| formula | space group | system | method | remark | result | experiment |
|---|---|---|---|---|---|---|
| rhombohedral Cs4CdIn2Cl12 (cesium cadmium indium chloride) | R-3m, #166 | - | PET-OMAD-S (machine-learned potential) | without LO-TO splitting | highest Γ-point phonon frequency 302 cm^-1 | - |
| trigonal Zr3S2Se2Te2 | P3m1, #156 | - | HSE06+D3(BJ) | doubtful: it includes the strain energy of another functional's geometry | E_f -1.45 eV per atom | - |
| SrTiSb2 | R-3m | - | optB88-vdW | doubtful: it includes the strain energy of another functional's geometry | E_f -0.71 eV per atom | - |
| trigonal TlCdCrBr6 (thallium cadmium chromium bromide) | P312, #149 | - | CAM-B3LYP | - | calculated bandgap 5.23 eV | - |
| cubic intermetallic MnIrCoSn | F-43m, #216 | - | HSE06 | without LO-TO splitting | highest Γ-point phonon frequency 220 cm^-1 | - |
| trigonal B3AlNAs3 | P3m1, #156 | - | PBEsol | without LO-TO splitting | highest Γ-point phonon frequency 896 cm^-1 | - |
| rhombohedral In2S3 (indium sulfide) | R-3c, #167 | - | LDA | doubtful: the gap is so narrow that the bands may be inverted | electron effective mass 0.05 m0 | - |
| Co7Al | Fm-3m | +1.6% biaxial strain in the (001) plane | LDA | - | DOS near E_F (about ±0.2 eV) 1.485 states/eV per atom; spin polarisation near the Fermi level -59.54 %; maximum atom-resolved spin moment 1.408 μB | - |
| monoclinic Pt3TiTeSe7 | Cm, #8 | +1.6% biaxial strain parallel to (001) | HSE06+D3(BJ) | - | calculated bandgap 0.00 eV | - |
| C4H9N5 | C2/c | -1.5% biaxial strain in the (001) plane, other dimensions held | LDA | - | calculated minimum direct energy gap 5.022 eV | - |
| tetragonal Sn8GePb7 | P-4, #81 | at 0.5 GPa | r²SCAN | - | volumetric change -1.343 % | - |
| cubic CuVO3 (copper vanadium oxide) | Im-3, #204 | +1.6% biaxial strain parallel to (111) | MACE-MPA-0 (machine-learned potential) | doubtful: the cells may differ in a second way, such as a distortion that only some of them made, so their differences needn't come from the stated change | strain-induced change in total energy -0.014 meV per atom; average of the two in-plane principal stresses (tension taken as positive) 2.330 GPa | - |
| tetragonal CuIn3Sb2Te2 | P-4m2, #115 | - | PET-OMAD-S (machine-learned potential) | - | E_f -0.14 eV per atom | - |
| hexagonal intermetallic SrPdCu4 | P-6m2, #187 | - | PET-MAD-S 1.6 (machine-learned potential) | - | compression modulus 82 GPa | - |
| tetragonal intermetallic Pd2NiGa | P4/mmm, #123 | - | MS-B86bl | - | DOS near E_F (about ±0.2 eV) 0.644 states/eV per atom; average band velocity magnitude at E_F 3.068 10⁵ m/s; spin polarisation near the Fermi level -63.72 %; maximum atom-resolved spin moment 0.657 μB | - |
| C14 TiCr2 | P63/mmc | -3% biaxial strain in the (0001) plane, other dimensions held | HISS | - | calculated bandgap 0.00 eV | - |
| hexagonal intermetallic ZrScGa4 | P6/mmm, #191 | - | HSE06 | without LO-TO splitting | highest Γ-point phonon frequency 268 cm^-1 | - |
| tetragonal Ba6Bi3N2 (barium bismuth nitride) | I4/mmm, #139 | uniaxial [110] strain of -1% | HISS | doubtful: it relaxed to a cell whose proportions differ from the given one's by over 8% | calculated bandgap 0.00 eV | - |
| RhBiSe | P213 | at 3 GPa | r²SCAN | - | median photon energy hν for optical transitions 2.135 eV | - |
| monoclinic ordered K1.5Rb1.5H2Cl | C2, #5 | - | PBEsol | - | volume per atom 27.5 Å³/atom | - |
| orthorhombic intermetallic YSn2 | Cmcm, #63 | - | PBEsol | - | E_f -0.71 eV per atom | formation enthalpy -195 kJ/mol (give or take 0.043, at room temperature, by calorimetry) |
| orthorhombic SrCuO2 | - | uniaxial [010] strain of +2% | MACE-MPA-0 (machine-learned potential) | - | volume per atom 14.0 Å³/atom | - |
| B20 CoSi | P213 | +2% uniaxial strain along [111], other dimensions held | PBEsol | - | strain-induced change in total energy 5.184 meV per atom; uniaxial tensile stress (negative in compression) 7.705 GPa | - |
| Y3Os2Au | P4/mmm | - | PBEsol | - | E_f -0.34 eV per atom | - |